{"formula": "trigonal Li2GeF6 (lithium hexafluorogermanate)", "sg": "P321", "xc": "r²SCAN", "Pugh ratio (K/G)": 1.77, "compressional wave velocity [km s⁻¹]": 4.93, "transverse sound velocity [km s⁻¹]": 2.80, "Debye velocity [km s⁻¹]": 3.12, "characteristic Debye temperature Θ [K]": 427, "κ_min [W/(m·K)]": 1.2}
{"formula": "tetragonal Mn2GaAl", "sg": "P4/mmm", "xc": "r²SCAN", "remark": "metallic, and in good metals electrons carry most of the heat", "Pugh ratio (K/G)": 1.35, "compressional wave velocity [km s⁻¹]": 5.72, "transverse sound velocity [km s⁻¹]": 3.49, "Debye velocity [km s⁻¹]": 3.85, "characteristic Debye temperature Θ [K]": 476, "κ_min [W/(m·K)]": 1.2}
{"formula": "tetragonal CoIr4Al5", "sg": "P4/mmm", "xc": "r²SCAN", "remark": "metallic, and in good metals electrons carry most of the heat", "Pugh ratio (K/G)": 1.76, "compressional wave velocity [km s⁻¹]": 5.79, "transverse sound velocity [km s⁻¹]": 3.29, "Debye velocity [km s⁻¹]": 3.66, "characteristic Debye temperature Θ [K]": 463, "κ_min [W/(m·K)]": 1.2}
{"formula": "tetragonal Ru2NbIn", "sg": "P4/mmm", "xc": "r²SCAN", "remark": "metallic, and in good metals electrons carry most of the heat", "Pugh ratio (K/G)": 2.34, "compressional wave velocity [km s⁻¹]": 5.62, "transverse sound velocity [km s⁻¹]": 2.93, "Debye velocity [km s⁻¹]": 3.28, "characteristic Debye temperature Θ [K]": 386, "κ_min [W/(m·K)]": 1.0}
{"formula": "Sc3RuRh2", "sg": "P4/mmm", "xc": "r²SCAN", "remark": "metallic, and in good metals electrons carry most of the heat", "Pugh ratio (K/G)": 2.32, "compressional wave velocity [km s⁻¹]": 5.65, "transverse sound velocity [km s⁻¹]": 2.96, "Debye velocity [km s⁻¹]": 3.31, "characteristic Debye temperature Θ [K]": 388, "κ_min [W/(m·K)]": 1.0}
{"formula": "monoclinic Ba3CaTe4", "sg": "P2/c", "xc": "r2SCAN+rVV10", "Pugh ratio (K/G)": 1.73, "compressional wave velocity [km s⁻¹]": 3.50, "transverse sound velocity [km s⁻¹]": 2.00, "Debye velocity [km s⁻¹]": 2.22, "characteristic Debye temperature Θ [K]": 193, "κ_min [W/(m·K)]": 0.35}
{"formula": "trigonal VMnCAs", "sg": "P-3m1", "xc": "r²SCAN", "remark": "metallic, and in good metals electrons carry most of the heat", "Pugh ratio (K/G)": 1.58, "compressional wave velocity [km s⁻¹]": 6.48, "transverse sound velocity [km s⁻¹]": 3.80, "Debye velocity [km s⁻¹]": 4.21, "characteristic Debye temperature Θ [K]": 550, "κ_min [W/(m·K)]": 1.5}
{"formula": "tetragonal Ca2Ni3IrAs4", "sg": "P-4m2", "xc": "r²SCAN", "remark": "metallic, and in good metals electrons carry most of the heat", "Pugh ratio (K/G)": 2.65, "compressional wave velocity [km s⁻¹]": 4.84, "transverse sound velocity [km s⁻¹]": 2.42, "Debye velocity [km s⁻¹]": 2.72, "characteristic Debye temperature Θ [K]": 318, "κ_min [W/(m·K)]": 0.83}
{"formula": "monoclinic Y6GeSe5", "sg": "C2/m", "xc": "r²SCAN", "remark": "metallic, and in good metals electrons carry most of the heat", "Pugh ratio (K/G)": 1.71, "compressional wave velocity [km s⁻¹]": 4.95, "transverse sound velocity [km s⁻¹]": 2.84, "Debye velocity [km s⁻¹]": 3.15, "characteristic Debye temperature Θ [K]": 324, "κ_min [W/(m·K)]": 0.71}
{"formula": "cubic LaMgZnIn", "sg": "F-43m", "xc": "r²SCAN", "Pugh ratio (K/G)": 2.90, "compressional wave velocity [km s⁻¹]": 3.63, "transverse sound velocity [km s⁻¹]": 1.76, "Debye velocity [km s⁻¹]": 1.98, "characteristic Debye temperature Θ [K]": 203, "κ_min [W/(m·K)]": 0.47}
{"formula": "LaNi4Si2", "sg": "I4/mcm", "xc": "r²SCAN", "remark": "metallic, and in good metals electrons carry most of the heat", "Pugh ratio (K/G)": 3.75, "compressional wave velocity [km s⁻¹]": 5.44, "transverse sound velocity [km s⁻¹]": 2.41, "Debye velocity [km s⁻¹]": 2.72, "characteristic Debye temperature Θ [K]": 337, "κ_min [W/(m·K)]": 0.99}
{"formula": "orthorhombic ScPtGaAl", "sg": "Amm2", "xc": "r²SCAN", "remark": "metallic, and in good metals electrons carry most of the heat", "Pugh ratio (K/G)": 2.05, "compressional wave velocity [km s⁻¹]": 5.05, "transverse sound velocity [km s⁻¹]": 2.74, "Debye velocity [km s⁻¹]": 3.06, "characteristic Debye temperature Θ [K]": 354, "κ_min [W/(m·K)]": 0.88}
{"formula": "hexagonal YInO3 (yttrium indium oxide)", "sg": "P63/mmc", "xc": "r²SCAN", "Pugh ratio (K/G)": 2.50, "compressional wave velocity [km s⁻¹]": 6.42, "transverse sound velocity [km s⁻¹]": 3.28, "Debye velocity [km s⁻¹]": 3.68, "characteristic Debye temperature Θ [K]": 453, "κ_min [W/(m·K)]": 1.2}
{"formula": "tetragonal PdGaAl4", "sg": "I41/amd", "xc": "r²SCAN", "remark": "metallic, and in good metals electrons carry most of the heat", "Pugh ratio (K/G)": 1.91, "compressional wave velocity [km s⁻¹]": 6.15, "transverse sound velocity [km s⁻¹]": 3.42, "Debye velocity [km s⁻¹]": 3.81, "characteristic Debye temperature Θ [K]": 436, "κ_min [W/(m·K)]": 1.1}
{"formula": "tetragonal Zr4AgZn3", "sg": "P4/mmm", "xc": "r²SCAN", "remark": "metallic, and in good metals electrons carry most of the heat", "Pugh ratio (K/G)": 4.55, "compressional wave velocity [km s⁻¹]": 4.46, "transverse sound velocity [km s⁻¹]": 1.84, "Debye velocity [km s⁻¹]": 2.08, "characteristic Debye temperature Θ [K]": 233, "κ_min [W/(m·K)]": 0.64}
{"formula": "monoclinic Na2GeS3", "sg": "P21/c", "xc": "r²SCAN", "Pugh ratio (K/G)": 1.67, "compressional wave velocity [km s⁻¹]": 3.88, "transverse sound velocity [km s⁻¹]": 2.24, "Debye velocity [km s⁻¹]": 2.49, "characteristic Debye temperature Θ [K]": 259, "κ_min [W/(m·K)]": 0.57}
{"formula": "SrVHTeO6", "sg": "P21/c", "xc": "r²SCAN", "Pugh ratio (K/G)": 1.86, "compressional wave velocity [km s⁻¹]": 4.40, "transverse sound velocity [km s⁻¹]": 2.46, "Debye velocity [km s⁻¹]": 2.74, "characteristic Debye temperature Θ [K]": 337, "κ_min [W/(m·K)]": 0.88}
{"formula": "TiNbSe", "sg": "P4/nmm", "xc": "r2SCAN+rVV10", "remark": "metallic, and in good metals electrons carry most of the heat", "Pugh ratio (K/G)": 1.55, "compressional wave velocity [km s⁻¹]": 4.48, "transverse sound velocity [km s⁻¹]": 2.64, "Debye velocity [km s⁻¹]": 2.93, "characteristic Debye temperature Θ [K]": 329, "κ_min [W/(m·K)]": 0.78}
{"formula": "tetragonal MnPd9Sn2", "sg": "P4/mmm", "xc": "r²SCAN", "remark": "metallic, and in good metals electrons carry most of the heat", "Pugh ratio (K/G)": 3.26, "compressional wave velocity [km s⁻¹]": 4.57, "transverse sound velocity [km s⁻¹]": 2.13, "Debye velocity [km s⁻¹]": 2.40, "characteristic Debye temperature Θ [K]": 286, "κ_min [W/(m·K)]": 0.79}
{"formula": "orthorhombic V2Ru5Si", "sg": "Pbam", "xc": "r²SCAN", "remark": "metallic, and in good metals electrons carry most of the heat", "Pugh ratio (K/G)": 1.96, "compressional wave velocity [km s⁻¹]": 6.96, "transverse sound velocity [km s⁻¹]": 3.83, "Debye velocity [km s⁻¹]": 4.27, "characteristic Debye temperature Θ [K]": 539, "κ_min [W/(m·K)]": 1.5}
{"formula": "cubic HfCoIrAl", "sg": "F-43m", "xc": "r²SCAN", "remark": "metallic, and in good metals electrons carry most of the heat", "Pugh ratio (K/G)": 2.11, "compressional wave velocity [km s⁻¹]": 5.03, "transverse sound velocity [km s⁻¹]": 2.71, "Debye velocity [km s⁻¹]": 3.03, "characteristic Debye temperature Θ [K]": 367, "κ_min [W/(m·K)]": 0.96}
{"formula": "B2 YbZn", "sg": "Pm-3m", "xc": "r²SCAN", "remark": "metallic, and in good metals electrons carry most of the heat", "Pugh ratio (K/G)": 1.51, "compressional wave velocity [km s⁻¹]": 3.23, "transverse sound velocity [km s⁻¹]": 1.91, "Debye velocity [km s⁻¹]": 2.12, "characteristic Debye temperature Θ [K]": 224, "κ_min [W/(m·K)]": 0.50}
{"formula": "tetragonal Mg4CdS5", "sg": "I-4m2", "xc": "r²SCAN", "Pugh ratio (K/G)": 2.96, "compressional wave velocity [km s⁻¹]": 5.73, "transverse sound velocity [km s⁻¹]": 2.76, "Debye velocity [km s⁻¹]": 3.11, "characteristic Debye temperature Θ [K]": 324, "κ_min [W/(m·K)]": 0.77}
{"formula": "LaVSi", "sg": "P4/nmm", "xc": "r²SCAN", "remark": "metallic, and in good metals electrons carry most of the heat", "Pugh ratio (K/G)": 1.82, "compressional wave velocity [km s⁻¹]": 4.11, "transverse sound velocity [km s⁻¹]": 2.32, "Debye velocity [km s⁻¹]": 2.58, "characteristic Debye temperature Θ [K]": 274, "κ_min [W/(m·K)]": 0.62}
{"formula": "hexagonal LuOs2", "sg": "P63/mmc", "experiment": "Debye temperature 270 K (hexagonal Laves C14, MgZn2-type, calorimetric, low-temperature heat capacity)", "xc": "r²SCAN", "remark": "metallic, and in good metals electrons carry most of the heat", "Pugh ratio (K/G)": 4.03, "compressional wave velocity [km s⁻¹]": 4.23, "transverse sound velocity [km s⁻¹]": 1.82, "Debye velocity [km s⁻¹]": 2.06, "characteristic Debye temperature Θ [K]": 237, "κ_min [W/(m·K)]": 0.66}
{"formula": "orthorhombic Ir3Zn5", "sg": "Cmmm", "xc": "r²SCAN", "remark": "metallic, and in good metals electrons carry most of the heat", "Pugh ratio (K/G)": 2.95, "compressional wave velocity [km s⁻¹]": 4.53, "transverse sound velocity [km s⁻¹]": 2.19, "Debye velocity [km s⁻¹]": 2.46, "characteristic Debye temperature Θ [K]": 306, "κ_min [W/(m·K)]": 0.87}
{"formula": "triclinic C12H24Cl2CuN4O18Sr2", "sg": "P-1", "xc": "r2SCAN+rVV10", "Pugh ratio (K/G)": 2.31, "compressional wave velocity [km s⁻¹]": 4.07, "transverse sound velocity [km s⁻¹]": 2.13, "Debye velocity [km s⁻¹]": 2.39, "characteristic Debye temperature Θ [K]": 329, "κ_min [W/(m·K)]": 0.99}
{"formula": "monoclinic Sm2CoGe2", "sg": "C2/m", "xc": "r²SCAN", "remark": "metallic, and in good metals electrons carry most of the heat", "Pugh ratio (K/G)": 1.54, "compressional wave velocity [km s⁻¹]": 4.39, "transverse sound velocity [km s⁻¹]": 2.59, "Debye velocity [km s⁻¹]": 2.87, "characteristic Debye temperature Θ [K]": 310, "κ_min [W/(m·K)]": 0.70}
{"formula": "orthorhombic MgZr5Co6", "sg": "Immm", "xc": "r²SCAN", "remark": "metallic, and in good metals electrons carry most of the heat", "Pugh ratio (K/G)": 1.76, "compressional wave velocity [km s⁻¹]": 5.62, "transverse sound velocity [km s⁻¹]": 3.19, "Debye velocity [km s⁻¹]": 3.55, "characteristic Debye temperature Θ [K]": 419, "κ_min [W/(m·K)]": 1.0}
{"formula": "orthorhombic ScIrGa", "sg": "Pnma", "xc": "r²SCAN", "remark": "metallic, and in good metals electrons carry most of the heat", "Pugh ratio (K/G)": 4.14, "compressional wave velocity [km s⁻¹]": 4.40, "transverse sound velocity [km s⁻¹]": 1.88, "Debye velocity [km s⁻¹]": 2.13, "characteristic Debye temperature Θ [K]": 246, "κ_min [W/(m·K)]": 0.69}
{"formula": "tetragonal Ba2Sr5Bi3P2", "sg": "I4/mmm", "xc": "r2SCAN+rVV10", "remark": "metallic, and in good metals electrons carry most of the heat", "Pugh ratio (K/G)": 1.70, "compressional wave velocity [km s⁻¹]": 3.34, "transverse sound velocity [km s⁻¹]": 1.91, "Debye velocity [km s⁻¹]": 2.13, "characteristic Debye temperature Θ [K]": 186, "κ_min [W/(m·K)]": 0.34}
{"formula": "monoclinic C8H15Cl3HgN2", "sg": "Cc", "xc": "r2SCAN+rVV10", "Pugh ratio (K/G)": 2.94, "compressional wave velocity [km s⁻¹]": 2.64, "transverse sound velocity [km s⁻¹]": 1.28, "Debye velocity [km s⁻¹]": 1.44, "characteristic Debye temperature Θ [K]": 193, "κ_min [W/(m·K)]": 0.59}